## Ir3Se8 in R-3
MACE-MPA-0 (machine-learned potential) results
mean atomic volume: 20.2 Å³ per atom

## SnF₂ (stannous fluoride) in #136
SevenNet-l3i5 (machine-learned potential) results
mean atomic volume: 19.5 Å³ per atom
observed: SnF2 (P212121): volume 18.11 Å³/atom (diffraction)

## In3GaAs2Bi2 in R3m
DFT (LDA) results
mean atomic volume: 30.9 Å³ per atom

## W₂MoSi₆ in #21
PET-OMat-S+D3(BJ) (machine-learned potential) results
mean atomic volume: 13.1 Å³ per atom